With DFT (r2SCAN), we obtain for NaSi<sub>10</sub>As<sub>4</sub> (C2/m) a density of 2.95 g/cm³, an E<sub>coh</sub> of 4.00 eV per atom and an electronic DOS g(E<sub>F</sub>) of 0.248 per eV per atom.

With DFT (r2SCAN), we obtain for rock-salt NdN (remark: 4f moments left out) a total magnetic moment per atom of 0.00 μB per atom. Experimentally, it has a saturation moment per atom of 1.55 μB (NaCl type, 0 K).

Calculations on AlSb (F-43m) with an optimally tuned hybrid with spin-orbit coupling yield a computed VBM–CBM gap of 1.66 eV. In the lab, AlSb (F-43m) shows a band gap of 1.6 eV (sphalerite, 298 K).

With DFT (r2SCAN), we obtain for the (0001) facet of vanadium molybdenum rhenium nitride VMoReN<sub>3</sub> (R-3m) a workfunction of 7.24 eV.

With r²SCAN+rVV10, we obtain for AgMg2InS4 (I-42m) a density of 3.55 g/cm³, an energy above the lowest-energy combination of other phases of 30 meV atom⁻¹ and an E<sub>coh</sub> of 3.82 eV per atom.

With r²SCAN+rVV10, we obtain for the barium mercury sulfide BaHgS<sub>2</sub> (Pa-3) a volume per atom of 29.5 Å^3/atom. In experiments on BaHgS2 (Pmc21), the volume is 27.86 Å³/atom (296 K, diffraction).

With DFT (r2SCAN), we obtain for hcp Tc (P6<sub>3</sub>/mmc) (spin-unpolarized) a formation energy from the elements of 0.00 eV per atom.

With DFT (r2SCAN), we obtain for intermetallic CoAl<sub>2</sub>(111) (Fm-3m) (spin-unpolarized) a workfunction of 4.30 eV.

With DFT (r2SCAN), we obtain for intermetallic LiThCu<sub>4</sub>(041) (Cmmm) a workfunction of 3.34 eV.

With hybrid DFT (HSE06), we obtain for SrMgO2 (P63/mmc) a computed minimum direct energy gap of 4.82 eV, a computed E<sub>g</sub> (with SOC) of 4.82 eV, a density of 4.68 g/cm³ and an energy above the lowest-energy combination of other phases of 223 meV atom⁻¹.

Calculations on MnGa<sub>3</sub>Nb<sub>12</sub>O<sub>35</sub>F (P1) with DFT (r2SCAN) yield a formation energy from the elements of -2.69 eV per atom.

Calculations on ZrRuTe (F-43m) with r²SCAN+rVV10 yield an energy above the lowest-energy combination of other phases of -61 meV atom⁻¹.

With r²SCAN+rVV10, we obtain for HgAs2O6 (P-31m) a total magnetic moment per atom of 0.00 μB per atom.

Calculations on VO<sub>2</sub>F (Cmcm) with r²SCAN+rVV10 yield a compression modulus of 60 GPa.

Calculations on the (100) facet of tantalum oxide TaO (C2/m) with DFT (r2SCAN) yield a workfunction of 3.50 eV.

With r²SCAN+rVV10, we obtain for intermetallic Sr<sub>4</sub>Pd (Cmmm) a shear modulus G of 8 GPa and a Young's modulus E of 21 GPa.

Calculations on KTi3Mo10S26 (P63/m, hexagonal) with DFT (r2SCAN) yield a shear modulus G of 16 GPa and a Young's modulus E of 40 GPa.

Calculations on ZrTaVCo<sub>3</sub>Sn<sub>2</sub>Bi(010) (Cm) (spin-unpolarized) with DFT (r2SCAN) yield a workfunction of 4.33 eV.

With hybrid DFT (HSE06), we obtain for BaBAsO<sub>5</sub> (P3<sub>1</sub>21) a computed minimum direct energy gap of 5.81 eV and a computed E<sub>g</sub> (with SOC) of 5.81 eV.

With DFT (r2SCAN), we obtain for the scandium hafnium nitride Sc<sub>5</sub>Hf<sub>6</sub>N<sub>12</sub> (C2/m) a compression modulus of 235 GPa.

With r²SCAN+rVV10, we obtain for Ti15S28 (P-1) a volume per atom of 18.8 Å^3/atom.

Calculations on GaAl(NH<sub>3</sub>)Se<sub>3</sub>(001) (P2<sub>1</sub>) with r²SCAN+rVV10 yield an ionisation energy of 3.27 eV.

With HSE06 (on a learned potential's structures, which DFT didn't relax again where its forces were small, with any size correction from that potential's own relaxations, and in HSE06's lattice), we obtain for NdTa2O5N (Pnma) (ion: Cu, by: interstitial, directions: 1) a copper interstitial migration energy along the most favorable pathway (HSE06) of 1.65 eV.

Calculations on stannite-type Ag<sub>2</sub>ZnGeSe<sub>4</sub> with HSE06 with spin-orbit coupling yield a computed VBM–CBM gap of 0.72 eV.